DFT results

With PET-MAD-S 1.6 (machine-learned potential), we obtain for orthorhombic ordered In0.5Ga0.5Se0.25Te0.75 (space group No. 42) a lowest optical phonon frequency at Γ (imaginary shown as negative) of -33.63 cm^-1.
With PBE, we obtain for InGa3Sb4 (space group P-43m) (-0.75% biaxial strain in the (111) plane) a V/N of 31.1 A^3/atom.
Calculations on PdCoOS (space group R3m) (+2% biaxial strain in the (11-20) plane, other dimensions held) with PBE (remark: doubtful) yield a N(E) within ~0.2 eV of EF of 0.454 states/eV per atom.
With SevenNet-0 (machine-learned potential), we obtain for orthorhombic B8LaThW2 (space group No. 38) a V/N of 11.5 A^3/atom.
With PBEsol, we obtain for orthorhombic AlAsBiIn (space group No. 25) (-2% isotropic strain within the (100) plane) a V/N of 29.1 A^3/atom.
Calculations on orthorhombic MoO2 (space group No. 58) (in the unit cell of MnO2) with LAK yield a N(E) within ~0.2 eV of EF of 0.577 states/eV per atom.
With PBE, we obtain for NaCl-type ITl a Voigt–Reuss–Hill shear modulus of 6.01 GPa, a Young's modulus E in the Hill approximation of 15.75 GPa, an elastic stiffness c11 of 32.67 GPa, an elastic stiffness c12 of 4.36 GPa and an elastic stiffness c44 of 3.10 GPa.
Calculations on rhombohedral BiGaO3 (space group No. 167) with MACE-MPA-0 (machine-learned potential) yield a ΔHf of -1.61 eV per atom.
Calculations on tetragonal BaLi2O7Ta2 (space group No. 139) (ε_[110] = +1.5%, uniaxial) with SCAN yield a me* of 0.45 m_e.
With PBE, we obtain for monoclinic Ag2PdSn (space group No. 6) a mass density of 10.01 g/cc, a mean NN distance of 2.855 Å, a cell parameter a of 5.224 Å, a lattice parameter b of 4.763 Å, a c-axis lattice parameter of 5.879 Å and a β angle of the conventional unit cell of 90.76 degrees.
With PBE, we obtain for rhombohedral ClCu3S3Te (space group No. 160) (-0.8% isotropic strain within the (0001) plane) a lowest optical phonon frequency at Γ (imaginary shown as negative) of 48.42 cm^-1.
With r2SCAN, we obtain for Ta3VC4 (space group Pm-3m) a N(E) within ~0.2 eV of EF of 0.418 states/eV per atom.
With rigid-ion Morse (force field), we obtain for monoclinic Co3MgO4 (space group No. 6) a Voigt–Reuss–Hill shear modulus of 32.64 GPa and a Young's modulus E in the Hill approximation of 89.61 GPa.
With PBE, we obtain for tetragonal As2Fe2K (space group No. 139) a cell parameter a of 3.735 Å, a c-axis lattice parameter of 14.23 Å, a mass density of 5.028 g/cc and a mean NN distance of 2.552 Å. Experiment gives it a = 3.841, c = 13.837 Å (ThCr2Si2-type tetragonal (122-type), powder).
Calculations on an ultrathin sheet of GaSe (biaxial strain ε∥ = -0.8%) with PBEsol yield a lowest optical phonon frequency at Γ (imaginary shown as negative) of 53.35 cm^-1.
Calculations on orthorhombic B5InN4P2 (space group No. 38) (at p = 4.5 GPa) with r2SCAN+D3(BJ) yield a N(E) within ~0.4 eV of EF of 0.064 states/eV per atom.
With PET-OMat-S (machine-learned potential), we obtain for tetragonal Mo3P (space group No. 121) (-2.4% isotropic strain within the (001) plane) a V/N of 14.3 A^3/atom. When unstrained Mo3P (I-42m) is measured, the volume is 14.46 Å³/atom (173 K, diffraction).
Calculations on Li2SrTaNbO7 (space group I4mm) with PBEsol yield a V/N of 11.7 A^3/atom.
Calculations on rhombohedral Br3Cl3Cs2Ti (space group No. 160) (at p = 4.5 GPa) with GW (G₀W₀@PBE) yield a calculated energy gap of 3.48 eV.
With PET-MAD-S 1.6+D3(BJ) (machine-learned potential), we obtain for B3 OZn (ε_[111] = +0.8%, uniaxial) a strain energy per atom of 0.376 meV per atom and a uniaxial stress (+ tensile, − compressive) of 1.345 GPa.
Calculations on an ultrathin sheet of ordered Sn0.5Ge0.5Te with GLLB-SC yield a calculated energy gap of 1.12 eV.
Calculations on In2GaAlO6 (space group R3) with SevenNet-0+D3(BJ) (machine-learned potential) (remark: without LO-TO splitting) yield a top zone-centre optical mode of 642 cm^-1.
With PBEsol, we obtain for W2MoSi6 (space group C222) (-3% biaxial strain in the (010) plane, other dimensions held) a mean NN distance of 2.484 Å, a shortest W nearest-neighbour distance of 2.502 Å and a maximum distance from W to its first-shell neighbors of 2.630 Å.
With PBEsol, we obtain for hexagonal BaSe3V (space group No. 194) (ferromagnetic (0001) planes stacked antiferromagnetically) a N(E) within ~0.2 eV of EF of 0.888 states/eV per atom, a maximum site-projected spin moment of 0.741 μ_B and an energy relative to the ferromagnetically initialized configuration of 32.17 meV per V atom.